Calculated properties

According to LAK, TaMg4PN6 (Cm) has a calculated bandgap energy of 3.40 eV. At the AM05 level, Sn6SiO8 (F-43m) (sheared by +2.25% between the [110] and [001] axes) shows a calculated bandgap energy of 1.67 eV. At the SCAN0 level, rock-salt magnesium selenide shows a calculated bandgap energy of 3.78 eV. Experimentally, MgSe (zinc blende, F-43m) has a band gap of 4.05 eV (300 K). At the HSE06 level, tantalum carbide (Ta6C5) (C2/m) (-1% biaxial strain parallel to (001)) shows a calculated bandgap energy of 0.00 eV. According to r²SCAN, the Mo-Ir-Cu compound MoIr2Cu (P4/mmm) has a calculated bandgap energy of 0.00 eV. According to r²SCAN, ordered In0.25Al0.75P0.5Sb0.5 (R3m) (+1% biaxial strain parallel to (0001)) has a calculated bandgap energy of 0.86 eV. According to r²SCAN0, ordered Y2GeBr1.5Cl0.5 (Cm) has a calculated bandgap energy of 1.23 eV. At the PBEsol level, YCrO3 (R-3c) (on the lattice of LaCrO3) shows a calculated bandgap energy of 0.96 eV. At the HISS level, magnesium platinum aluminum germanide (Mg3PtAl3Ge2) (P-62m) shows a calculated bandgap energy of 0.00 eV. According to r²SCAN+D3(BJ)-ATM, gallium aluminum arsenide (GaAl2As3) (Cmc21) has a calculated bandgap energy of 1.74 eV. At the r²SCAN level, silver copper iodide (AgCu2I4) (P-42m) (-2.4% biaxial strain parallel to (001)) shows a calculated bandgap energy of 0.00 eV. According to rev-vdW-DF2, ordered Cd0.2Zn0.8Se (R3m) (-1.5% biaxial strain parallel to (0001)) has a calculated bandgap energy of 0.68 eV. Measurements on Cd0.2Zn0.8Se (alloy, zincblende, F-43m) find a band gap of 2.37 eV (film, 300 K, spectroscopic ellipsometry). At the PBEsol+D3(BJ) level, potassium gold bromide (K3Au2Br) (P4/mmm) shows a calculated bandgap energy of 0.26 eV. At the HSEsol level, potassium metagallate (KGaO2) (I-42d) shows a calculated bandgap energy of 4.70 eV. At the WC level, the Pd-Co-Au compound Pd2CoAu (P4/mmm) shows a calculated bandgap energy of 0.00 eV. At the PBEsol level, Ba3In2O5Se (P4/mmm) shows a calculated bandgap energy of 0.39 eV. At the HSE06 level, ordered Cd0.5Mg0.5S0.5Se0.5 (Cm) shows a calculated bandgap energy of 2.64 eV. At the HSE06 level, the Ta-Ni-Ga compound TaNiGa (F-43m) shows a calculated bandgap energy of 0.46 eV. According to HSE06, magnesium cadmium zinc sulfide (MgCdZn4S6) (P3m1) has a calculated bandgap energy of 2.86 eV. According to LDA, arsenopyrite-type iridium dinitride (+1.5% [100] uniaxial strain) has a calculated bandgap energy of 0.39 eV. At the HISS level, In4PNSb2 (Amm2) shows a calculated bandgap energy of 0.00 eV. According to HSE06+D3(BJ), IBr (P21/c) (at 2 GPa) (remark: doubtful: it relaxed to a cell whose proportions differ from the given one's by over 8%) has a calculated bandgap energy of 2.51 eV. At the PBEsol level, orthorhombic nickel monogermanide (-2% biaxial strain parallel to (001)) shows a calculated bandgap energy of 0.00 eV. At the LDA level, the Nb-In compound Nb5In (P4/mmm) (+2.4% biaxial strain parallel to (001)) shows a calculated bandgap energy of 0.00 eV. According to HSE06, the Sc-Al compound Sc3Al (I4/mmm) has a calculated bandgap energy of 0.00 eV. At the PBEsol level, kesterite-type SnCu2MgSe4 (sheared by +3% between the [110] and [001] axes) shows a calculated bandgap energy of 0.00 eV. At the HSE06 level, the Pd-Cu-Al compound Pd4CuAl3 (P4/mmm) shows a calculated bandgap energy of 0.00 eV. At the M06-SX level, sodium phosphide (NaP3) (I4/mcm) shows a calculated bandgap energy of 1.12 eV. According to r²SCAN+D3(BJ)+SOC, CaRh3GaGe (P-6m2) has a calculated bandgap energy of 0.00 eV. According to HSE06, Bi2O2Se (I4/mmm) (+1.2% shear strain between [100] and [001]) has a calculated bandgap energy of 1.10 eV. At the HSE12 level, lead iron tungsten oxide (Pb2FeWO6) (Fm-3m) shows a calculated bandgap energy of 0.00 eV. At the HSE06 level, barium gold nitride (Ba2AuN) (R3m) shows a calculated bandgap energy of 1.40 eV.